[DFT (r2SCAN)] CuAl2 [I4/mcm], Li migration by the vacancy mechanism, on Al's site, paired with a vacancy of Al (remark: not checked against measurements; an upper bound; activation energies built on it missed their lab check): migration energy in the (110) plane = 1.01 eV, upper bound on the barrier to 3D long-range migration, E_m = 1.43 eV, highest transition-state energy among the impurity hops, referenced to the ground-state impurity–vacancy complex = 0.61 eV
[ωB97M-V/C-PCM//B3LYP-D4] H3PO4 attack on a Ge(OH)2F-OGe(OH)3 cluster representing GeO2 with Ge–O bond rupture in aqueous medium, 3 additional explicit water molecules, 1 M etchant, associative mechanism (remark: this method missed its lab check): ΔG of the reactant complex vs. separated reactants (25 °C) = 2.5 kJ/mol, activation free energy from the separated reactants to the first transition state (Ge–O bond formation) at 25 °C = -2.9 kJ/mol, Gibbs energy change from the separated reactants to the first intermediate (adduct) at 25 °C = -15.5 kJ/mol, G_rel of the 2nd TS (H transfer, 25 °C, reference: reactants at infinite separation) = 20.7 kJ/mol, Gibbs energy ΔG of the 2nd intermediate (addition complex) relative to the infinitely separated reactants at 25 °C = -0.7 kJ/mol, ΔG‡ for Ge-O bond cleavage via TS3 measured from the separated reactants at 25 °C = 43.7 kJ/mol
[RPBE] NH3 adsorbed on the bare (100) facet of Cu, adsorbed without dissociation, 0.99/nm² (remark: the same calculation in r2SCAN+rVV10 missed its lab check): adsorption energy, defined as E(adsorbate/surface) − E(surface) − E(free adsorbate) = -0.36 eV
[optB88-vdW//rev-vdW-DF2] the reaction IrCl(CO)3* + AlH2* → Ir(CO)3* + AlH2Cl* on Al/Ir-terminated IrAl(110) (remark: the same calculation in rev-vdW-DF2 missed its lab check; a bond is so stretched that an adsorbate may be little more than its pieces; the barrier may be far too high, as the path may not begin at the reactant's lowest pose; only an estimate, as no saddle converged): activation barrier from reactants adsorbed at infinite separation = 0.75 eV
[r2SCAN+rVV10] initially bare amorphous Al2O3 surface after substitution of 2 F for each of 7.2 O atoms per nm², reaction O(surface) + 2 HF(g) → 2 F(surface) + H2O(g), in-plane supercell area: 1.11 nm2 (remark: not checked against measurements; a rebuilt layer, which a real surface needn't reach; one patch of a glass that a learned potential made; the slab may be too thin): mean ΔE_rxn from zero up to this coverage = -2.03 eV, mean ΔE_rxn from 5.4 nm⁻² up to this coverage = -1.72 eV
[r2SCAN-D4//ωB97X-D3(BJ)] gas-phase dissociative ionization e⁻ + TaCl(NMe2) → TaCl⁺ + NMe2 + 2 e⁻ (remark: not checked against measurements; a ground state's spin is unsure): 0 K thermochemical threshold energy = 11.61 eV
[RPBE ΔSCF on r2SCAN+rVV10 geometries] clean TiN(100) surface, surface Ti atom (bonded to 5 N and H, and to C of the adsorbate; 0.1 Å below the adsorbate-free surface's top heavy atom) beside intact adsorbed GaEt3, at a coverage of 0.86/nm² (remark: its lab check passed, but had no case like this): ΔE_B(Ti 2p3/2) relative to the substrate line = 0.06 eV
[LAK on r2SCAN geometries] amorphous InGaZnO4, O atom (bonded to 2 In, 1 Ga and 1 Zn; 2.94 Å from the defect) at interstitial H (charge -1; as a hydroxyl; nearest metals Zn at 2.4 Å, Zn at 2.6 Å, In at 2.8 Å, In at 2.8 Å and In at 2.9 Å) (remark: such values missed their lab check; a learned potential made the glass; it may ionize in a larger cell; metals trap two of the electrons, and in HSE06 such forms are almost never as stable as charge +1): ¹⁷O C_Q = 1.67 MHz
[RPBE//r2SCAN+rVV10] α-cristobalite SiO2(101) with 4.9 Q3 silanols (single Si-OH) per nm², reaction O-WF5* + SiH4 → O-WHF4* + SiH3F (ligand swap with a co-reactant; following O-H* + WF6 → O-WF5* + HF; the grafted W is bonded to one O of the surface), 1.63 nm² simulation cell (remark: not checked against measurements): adsorption energy prior to reaction, negative for binding = 0.18 eV, ΔE_rxn from the separated reactants to the separated products = 0.45 eV, energy change from the separated reactants to the separated products, at the energetically preferred site found = 0.92 eV, energy change from separated reactants to products still adsorbed on the surface = 0.84 eV, energy required to desorb the gaseous product = -0.39 eV
[DFT (PBEsol)] WAlB MAB phase: cell length a = 3.1933 Å, unit-cell edge length b = 13.9079 Å, c-axis lattice parameter = 3.1022 Å [experiment: a = 3.202, b = 13.906, c = 3.102 Å (single crystal, 293 K, single-crystal diffraction, on the paper's own axes)]
[optB88-vdW//rev-vdW-DF2] RhCl(PF3)2 on the Al/Rh-terminated (110) surface of RhAl (remark: the same calculation in rev-vdW-DF2 missed its lab check on binding energies; some starts fell apart, so it may be short-lived): adsorption free energy in the harmonic approximation at 200 °C and 10 Pa = -1.76 eV, adsorption free energy in the harmonic approximation at 300 °C and 10 Pa = -1.48 eV, adsorption free energy in the harmonic approximation at 400 °C and 10 Pa = -1.21 eV
[RPBE ΔSCF on r2SCAN+rVV10 geometries] clean RuAl(110) surface, C atom (in C2H6N; bonded to 3 H and N) of reacted Sn(NMe2)4 (split into C6H18N3Sn (on Al and Ru) and C2H6N (on Al and Ru)), at a coverage of 1.00/nm² (remark: its lab check passed, but had no case like this; other products may be lower): C 1s core-electron binding energy (CEBE) from E_F on a scale anchored to one measured line = 285.11 eV
[r2SCAN+rVV10] Ge DB backed by three Ge atoms near the Ge(001)/GeO2 interface, 1.5 Å into the Ge from interface 2, total charge 0, reaction: Ge• + H2 → Ge-H + H (remark: one path at one site in one model; the released atom ends up bonded, not free; not checked against measurements): E_IS − E(DB⁰) − E(H2, gas) = 0.20 eV, saddle-point energy relative to the neutral dangling bond and H2 at infinite separation = 1.51 eV, energy of the separated products relative to the separated reactants = 1.81 eV
[hybrid DFT (HSE06)] an O vacancy with 2 N in place of 2 O beside it near the interface of amorphous Al2O3 on amorphous InGaZnO4, 1.2 Å into the amorphous Al2O3 from interface 1 (remark: one site in one model; this method missed its lab check): isotropic N-14 hyperfine coupling constant of the atom with the largest spin density, charge state +1 = 27.6 MHz
[B2GP-PLYP-D3(BJ)//ωB97X-D3(BJ)] F⁻ production by DEA to gas-phase CF2Br with CFBr as the neutral fragment (remark: not checked against measurements): 0 K thermochemical threshold energy = 0.70 eV
[ωB97M-V//ωB97X-D3(BJ)] the gas-phase dissociative ionization e⁻ + SeOF3 → SeOF2⁺ + F + 2 e⁻ (remark: not checked against measurements): 0 K thermochemical threshold energy = 12.63 eV
[RPBE on r2SCAN+rVV10 geometries] V adatom on substrate-free graphene with a V_2 (divacancy) defect (remark: the same calculation in r2SCAN+rVV10 missed its lab check): binding energy at the global-minimum site with respect to the free atom, positive if bound = 5.62 eV, transition-state energy relative to the isolated atom, for passage through the sheet = -4.58 eV, energy of the most strongly bound site measured from the adatom state on the pristine sheet = -4.96 eV, ΔE_TS for passing through the sheet (ref. adatom on pristine sheet) = -3.92 eV
[RPBE-D3//r2SCAN+rVV10] EtCOOH adsorbed on β-Si3N4(0001) with 6.0 F and 6.0 NH per nm², adsorbed without dissociation, 0.67/nm² (remark: not checked against measurements): adsorption energy, defined as E(adsorbate/surface) − E(surface) − E(free adsorbate) = -0.64 eV
[DFT (r2SCAN)] Al3Sc [Pm-3m], interstitial oxygen, O at its preferred site, with 3 Al and 1 Sc in its coordination shell: O Bader charge = -1.81 e, V_Bader(O) = 12.3 Å³
[r2SCAN+rVV10] amorphous SrTiO3, reaction Ti-O + H2O → Ti-OH + H-O of one molecule with one Ti-O bond, at one 1.96 Å bond picked for a low product, with the attacked Ti bonded to 5 O, and the leaving O to 2 Ti and 1 Sr at angles of 103° and 121° to the bond, at the transition state (remark: a learned potential made the glass; other bonds change too; the attacked bond doesn't fully break): imaginary frequency ω_i of the unstable mode in an otherwise rigid glass = 763 cm⁻¹, Ti–O distance (attacked atom to leaving atom) = 2.14 Å, distance between the attacked Ti and the O of the molecule = 2.44 Å, distance of the transferred hydrogen atom from the molecule's oxygen atom = 1.26 Å, interatomic distance between the departing O and the migrating H = 1.20 Å
[PBE0-D3(BJ) on r2SCAN+rVV10 geometries] a-C:H (36 at.% H, C96H54), one Ar atom, at the minimum-energy site of one simulation cell, centre 2.4 Å from the closest atom of the guest-free glass, closest contact Ar···H = 2.55 Å (remark: not checked against measurements; the glass is a bond-switching model): gas insertion energy E_ins (w.r.t. the free gas, negative for binding) = 0.03 eV
[r2SCAN ΔSCF on HSE06 geometries] o-HfO2(100) on a-SiO2, O atom (bonded to 1 O at 1.42 Å and 2 Hf at 2.03 to 2.16 Å; bonded to the added O; 0.1 Å into the orthorhombic HfO2 from the interface) at interstitial O (charge 0; 1.3 Å into the amorphous SiO2 from the interface) in a stack (remark: atoms' shifts narrowly missed their lab check; one small model of the interface): core-level O 1s binding-energy shift (relative to the mean line inside the orthorhombic HfO2 without the defect) = 2.70 eV
[PBEsol ΔSCF on r2SCAN+rVV10 geometries] pristine cobalt (0001) substrate, surface Co atom (bonded to 9 Co, and to 2 Si of the adsorbate; 0.1 Å above the adsorbate-free surface's top heavy atom) beside reacted Si2H6 (split into H4Si2 (on Co) and 2 × H (on Co)), at a coverage of 1.19/nm² (remark: its lab check passed, but had no case like this; its calibration, in a metal, may not carry over; other products may be lower; about the mean of a spin-split line): Co 2p3/2 core-electron binding energy (CEBE) from E_F on a scale anchored to one measured line = 778.34 eV
[r2SCAN+rVV10] clean NiAl(110) surface, surface Al atom (bonded to 8 Ni and 5 Al, and to N of the adsorbate; 2.0 Å below the adsorbate-free surface's top heavy atom) beside reacted NF3 (split into N (on Al and Ni) and 3 × F (on Al)), at a coverage of 1.08/nm² (remark: other products may be lower): distance from Al to its nearest bonded Ni neighbour = 2.47 Å, longest Al–Ni bond = 2.58 Å, shortest Al-Al bond distance = 2.92 Å, Al-Al bond length (max) = 3.00 Å, Al–N bond length to the adsorbate = 2.05 Å